Computed values

tetragonal Be1 Ga4 Ir6 Zn1 [P4mm] by r²SCAN => volume 13 A^3/atom
orthorhombic Cr2 La3 O12 Ru2 Sr1 [Pmc2$_1$], neutral oxygen vacancy defect, oxygen-rich environment by r²SCAN => formation energy E$_f$ 3.8 eV
rhombohedral Ca1 Mg4 O5(10$\bar{1}$7) [R$\bar{3}$m] by r²SCAN => γ$_{surf}$ 1.1 J m⁻²
monoclinic Cr3 O16 Sb5 [C2/c] by r2SCAN+U => K$_0$ 176 GPa
GaSnSbO6 [Pnc2] by r²SCAN => shear modulus μ 100 GPa, Young's modulus 260 GPa
NiSi5P4 [I-4] by HSE => calculated band gap 0.7 eV
Lu7AgGe4O20 [P-1] by r²SCAN => formation energy per atom -2.8 eV/atom
Ni7Ga16TeS32 [C2/m] by r2SCAN+rVV10 => magnetization M 0.0 μ_B/atom
orthorhombic Al1 Cu2 Er6 [Immm] by r²SCAN => shear modulus μ 30 GPa, Young's modulus 76 GPa
trigonal Ba4 O9 Ta2 [P321] by r²SCAN => volume 17 A^3/atom [lab value: Ba4 O9 Ta2 (P63/m): volume = 17.83 Å³/atom (diffraction)]
hexagonal H2 Mg1 O6 Pt2 [P6$_3$/m] by HSE => calculated band gap 3.5 eV
RbBi3O5 [P21/c] by r²SCAN => mass per unit volume 7.47 g/cm3, energy above the lowest-energy combination of other phases 4 meV atom⁻¹, crystal binding energy relative to isolated atoms 3.80 eV/atom
tetragonal lanthanum arsenate [I4$_1$/amd] by r²SCAN => volume 15 A^3/atom
AcFeO3 [R-3c] by r2SCAN+U => calculated band gap 2.8 eV
monoclinic O7 Sr4 W1(001) [P2$_1$] by r²SCAN => E$_{vac}$ − E$_{VBM}$ 4.2 eV
cubic La2 O9 Pd3 [I23] by r²SCAN => mass per unit volume 6.59 g/cm3, energy above the lowest-energy combination of other phases -14 meV atom⁻¹, crystal binding energy relative to isolated atoms 4.96 eV/atom